Simulation summary

| compound | space group | system | method | remark | result | lab value |
|---|---|---|---|---|---|---|
| Li2 Mg1 | Cmcm | - | HSE06 | - | E$_{f}$ -0.03 eV atom⁻¹ | - |
| Bi1 F2 O2 Y1 | P$\bar{4}$m2 | - | GGA-PBEsol | - | absorption edge at α = 10 μm⁻¹ 3.865 eV; spectral reflectance at 589 nm 15.85 %; real part of the complex refractive index at 589 nm 2.323; 589 nm extinction coefficient 0.000; real part of the complex refractive index at 193 nm 1.890; 193 nm extinction coefficient 1.560 | - |
| Cd1 Hg1 Mg5 S7 | R3m | - | PET-OMAD-S+D3(BJ) (machine-learned potential) | - | E$_{f}$ -1.19 eV atom⁻¹ | - |
| LiO | C2/m | at 1.5 GPa | r²SCAN | - | volume 8.6 A^3/atom | LiO (P63/mmc) at ambient pressure: volume 8.47 Å³/atom (diffraction) |
| Ag1 Ca1 Sb1 | P6$_{3}$mc | - | r²SCAN | - | calculated smallest valence-to-conduction band gap at the same k-point 0.857 eV | - |
| ordered IrIn$_{0.2}$Al$_{0.8}$ | P4/mmm | - | GGA-PBEsol | - | DOS near E$_{F}$ (about ±0.2 eV) 0.240 states/eV per atom; Hill-averaged shear modulus G$_{H}$ 110.2 GPa; E$_{Hill}$ 285.2 GPa; stiffness matrix element C11 401.0 GPa; stiffness matrix element C12 132.3 GPa; stiffness matrix element C13 169.6 GPa | - |
| 4H-germanium | P6$_{3}$/mmc | biaxial ε$_{∥}$ = +2.4%, (11$\bar{2}$0) plane | r²SCAN | - | volume 23.7 A^3/atom | unstrained Ge (Fd-3m): volume 22.64 Å³/atom (298 K, diffraction) |
| Ag1 C1 N1 Se1 | Pnnm | - | mTASK | - | calculated smallest valence-to-conduction band gap at the same k-point 3.499 eV | - |
| LiLa2AuO2Te2 | P-4m2 | - | r²SCAN+D4 | without LO-TO splitting | highest-frequency Γ mode without LO–TO splitting 411 cm⁻¹ | - |
| Al1 Mo2 Nb1 | Ama2 | - | r²SCAN | - | DOS near E$_{F}$ (about ±0.2 eV) 0.632 states/eV per atom | - |
| ZrTaNb | I4mm | on the lattice of TiTaNb | GGA-PBEsol | - | DOS near E$_{F}$ (about ±0.2 eV) 1.472 states/eV per atom; mean Fermi speed 3.782 10⁵ m/s; unscreened plasma energy averaged over polarisation directions 6.639 eV; unscreened plasma energy in the basal plane 6.997 eV; unscreened plasma frequency along c 5.858 eV; direction-averaged ρλ 5.284 10⁻¹⁶ Ω m² | - |
| As1 F3 O4 Sn3 | R3 | - | SevenNet-l3i5 (machine-learned potential) | - | lowest Γ-point phonon frequency excluding acoustic modes (imaginary reported as negative) 39.34 cm⁻¹ | - |
| Al2 Ga1 In3 N6 | P3m1 | - | M06-SX | - | volume 12.9 A^3/atom | - |
| In2 S8 Zn5 | I$\bar{4}$m2 | - | HISS | - | calculated smallest valence-to-conduction band gap at the same k-point 3.139 eV | In2 S8 Zn5 (P3m1): band gap 2.88 eV (powder, diffuse reflectance) |
| CaN2 | I4/mmm | - | GGA-PBEsol | - | ρ$_{0λ}$ within the basal plane 13.40 10⁻¹⁶ Ω m²; c-axis resistivity scaling figure of merit (ρ$_{0λ}$) 6.325 10⁻¹⁶ Ω m² | - |
| Ca1 Ge1 O5 Zr1 | C2/c | biaxial ε$_{∥}$ = -1.6%, (001) plane | r²SCAN | - | maximum first-shell bond length around germanium 1.750 Å; ε$_{zz}$ (z normal to the (001) plane) 1.251 % | - |
| TiSiC2 | P3m1 | at 6 GPa | r²SCAN | - | volume 11.3 A^3/atom | - |
| CrGe2 | I4/mmm | - | SevenNet-0 (machine-learned potential) | - | lowest Γ-point phonon frequency excluding acoustic modes (imaginary reported as negative) 86.13 cm⁻¹ | - |
| Cu3 S2 Tl1 | P$\bar{3}$m1 | - | HLE16 | - | CBM effective mass 0.44 mₑ | - |
| Ba2 Pb1 S1 Se3 Sn1 | Pm | uniaxial [001] strain of +1% | PET-OMat-S (machine-learned potential) | without LO-TO splitting | highest-frequency Γ mode without LO–TO splitting 184 cm⁻¹ | - |
| CdHg4Se2Te3 | I-4m2 | - | GGA-PBEsol | - | B$_{0}$ 45 GPa | - |
| Cu4ZrS4 | I-42m | +0.8% biaxial strain in the (110) plane | MACE-MPA-0 (machine-learned potential) | - | volume 18.9 A^3/atom | - |
| Hf1 Ni3 Ti1 W1 | R3m | - | WC | - | calculated band gap 0.00 eV | - |
| AgTaCl6 | R-3 | at 0.5 GPa | r²SCAN | - | volume 24.5 A^3/atom | - |